Simulation summary

- ZrTi2Pt3Si3 in P3m1: GLLB-SC reciprocal of the direction-averaged inverse hole effective mass 0.644 m0
- Cs2SiS3 in C2/m, under uniaxial strain of +2% in the [100] direction: HSE (remark: doubtful) reciprocal of the direction-averaged inverse hole effective mass 2.394 m0
- ordered In0.6Al0.4P0.8As0.2 in R3m: SOGGA11 reciprocal of the direction-averaged inverse hole effective mass 0.197 m0
- Pd2Ba2TeSeO12 in C2, with the lattice vectors of Ca2Pd2TeSeO12: LDA reciprocal of the direction-averaged inverse hole effective mass 2.156 m0
- Se7O6F30 in R-3: LDA (remark: doubtful) reciprocal of the direction-averaged inverse hole effective mass 9.001 m0
- C4H12I4N2 in P-1: r2SCAN+D3(BJ) reciprocal of the direction-averaged inverse hole effective mass 1.363 m0
- LaSH in P-6m2: GGA-PBEsol reciprocal of the direction-averaged inverse hole effective mass 0.405 m0, GH 54.60 GPa, VRH Young's modulus 135.3 GPa, C11 171.7 GPa, C12 61.51 GPa
- PbIn2CaCl6 in R3: GGA-PBEsol reciprocal of the direction-averaged inverse hole effective mass 2.661 m0
- CdPbSe2 in P63mc, -4.5% [11-20] uniaxial strain, lateral dimensions fixed: r²SCAN reciprocal of the direction-averaged inverse hole effective mass 1.076 m0, ΔE vs. the undeformed cell 11.19 meV atom⁻¹, longitudinal stress in uniaxial tension (+) or compression (−) -2.517 GPa
- PbGaKS4 in I-4, with the lattice vectors of KGaSnS4: r²SCAN reciprocal of the direction-averaged inverse hole effective mass 1.455 m0, GH 9.31 GPa, VRH Young's modulus 24.40 GPa, C11 44.75 GPa, C12 14.22 GPa
- SrCsSb in P63/mmc: SCAN+rVV10 reciprocal of the direction-averaged inverse hole effective mass 0.177 m0
- ordered W0.5Mo0.5Se0.75Te1.25 in Cm, at 2 GPa: rev-vdW-DF2 reciprocal of the direction-averaged inverse hole effective mass 1.277 m0
- chalcopyrite copper gallium disulfide, -3% [110] uniaxial strain, lateral dimensions fixed: GLLB-SC reciprocal of the direction-averaged inverse hole effective mass 0.467 m0; vs expt.: unstrained CuGaS2 (I-42d): hole mass = 0.69 m_e (single crystal, Hall-effect analysis)
- ScOI in C2/m, -2% biaxial strain in the (100) plane: LDA reciprocal of the direction-averaged inverse hole effective mass 0.666 m0
- ZnPbMg2Se4 in Pm: LDA (remark: doubtful) reciprocal of the direction-averaged inverse hole effective mass 0.409 m0
- germanium-III, under biaxial strain of -0.5% in the (001) plane: GFN1-xTB (tight binding) reciprocal of the direction-averaged inverse hole effective mass 0.202 m0, ΔE vs. the undeformed cell 0.498 meV atom⁻¹, average in-plane stress (σxx + σyy)/2 (tensile > 0) -0.723 GPa; vs expt.: unstrained Ge (Fd-3m): hole mass = 0.37 m_e (mean value)